DFT results

* KSnP in P6_3mc, at the lattice parameters of KSnAs: GW (G0W0@PBE) calculated band gap 0.85 eV
* nickel diselenide (NiSe2) in Pa-3: PBE calculated band gap 0.00 eV
* TaNi2 in I4/mmm, +1% uniaxial strain along [110]: PBEsol calculated band gap 0.00 eV
* L10 PtZn in P4/mmm, pressure: 5 GPa: optB88-vdW calculated band gap 0.00 eV
* cubic caesium silver bismuth chloride: LDA (VWN) calculated band gap 1.59 eV [lab value: band gap 2.77 eV (double perovskite)]
* defect chalcopyrite zinc aluminum selenide: rSCAN calculated band gap 2.88 eV [lab value: band gap 3.52 eV (13 K, optical energy gap)]
* MgZn2SeTe2 in I-4m2: HSE06@PBE calculated band gap 2.31 eV
* rock-salt lithium iodide: HSE06@PBE calculated band gap 5.27 eV [lab value: band gap 6.0 eV]
* magnesium aluminium oxide spinel in Fd-3m: PBE0@PBE calculated band gap 7.79 eV
* ordered GaAs0.25P0.75 in P-43m: LDA calculated band gap 1.18 eV [lab value: GaAs0.25P0.75 (alloy, F-43m): band gap 2.12 eV (300 K, indirect, single-crystal epitaxial film, optical measurement)]
* zinc-blende cadmium(II) telluride, -2% biaxial strain parallel to (001): HSE06@PBE calculated band gap 1.44 eV [lab value: unstrained CdTe (F-43m): band gap 1.5 eV (bulk)]
* Lu2VAsO8 in I-4m2: HSE06 calculated band gap 4.99 eV
* wurtzite GaN in P63mc, on the lattice of AlN: PBE0 calculated band gap 4.58 eV [lab value: unstrained GaN (wurtzite, P63mc): band gap 3.4 eV (optical)]
* Li3Sb in Fm-3m, -0.8% uniaxial strain along [110]: mBJ calculated band gap 1.19 eV [lab value: unstrained Li3Sb (β, Fm-3m): band gap 1.25 eV]
* zinc-blende ZnS: GW (G0W0@PBE) calculated band gap 3.36 eV [lab value: band gap 3.6 eV (β, 0 K)]
* rock-salt LaP in Fm-3m, +0.75% uniaxial strain along [001]: SCAN (remark: doubtful: the gap is so narrow that the bands may be crossed or inverted) calculated band gap 0.10 eV
* antifluorite dilithium sulfide, pressure: 1.5 GPa: PBE+D3(BJ) calculated band gap 4.54 eV
* V3S2 in R32: LAK calculated band gap 0.00 eV
* 3C-carborundum, +2% strain along [110], no Poisson relaxation: HSE06 calculated band gap 2.12 eV [lab value: unstrained SiC (beta, F-43m): band gap 2.4 eV]
* A-lanthanum sesquioxide, uniaxial strain ∥ [11-20]: +1%: GW (G0W0@PBE) calculated band gap 5.35 eV [lab value: unstrained La2O3 (P-3m1): band gap 5.4 eV]
* B2NP in P3m1: HSE06 calculated band gap 1.29 eV
* parascandolaite (potassium trifluoromagnesate), pressure: 6 GPa: PBE calculated band gap 7.35 eV
* CuAl in P4/mmm: PBE calculated band gap 0.00 eV [lab value: CuAl (C2/m): band gap 0 eV (metallic, no gap)]
* hcp Hf in P63/mmc: revPBE calculated band gap 0.00 eV [lab value: band gap 0 eV (a metal, no gap)]
* InAlP2 in P3m1: GW (G0W0@PBE) calculated band gap 2.13 eV [lab value: Al0.5In0.5P (alloy, F-43m): smallest direct gap 2.69 eV (film, 5 K)]
* CdMgSSe in P3m1: LDA calculated band gap 1.60 eV
* HfZrGeSi in P4/mmm: PBEsol calculated band gap 0.00 eV
* rock-salt rubidium iodide in Fm-3m: r²SCAN calculated band gap 4.44 eV [lab value: band gap 6.37 eV]
* BaAlGeH in P3m1, +0.8% uniaxial strain along [0001]: PBE0@PBE (remark: doubtful: the step to a band edge, which was taken from another method's bands, may not hold here) calculated band gap 1.69 eV
* rock-salt burnt lime in Fm-3m: GW (G0W0@PBE) calculated band gap 5.80 eV [lab value: band gap 7.0 eV]
* δ-Al3Ni2 in P-3m1, uniaxial strain ∥ [0001]: +2%: PBEsol calculated band gap 0.00 eV
* Mg2SiO4 in Fd-3m: PBEsol calculated band gap 4.93 eV [lab value: Mg2SiO4 (forsterite, Pnma): band gap 7.8 eV]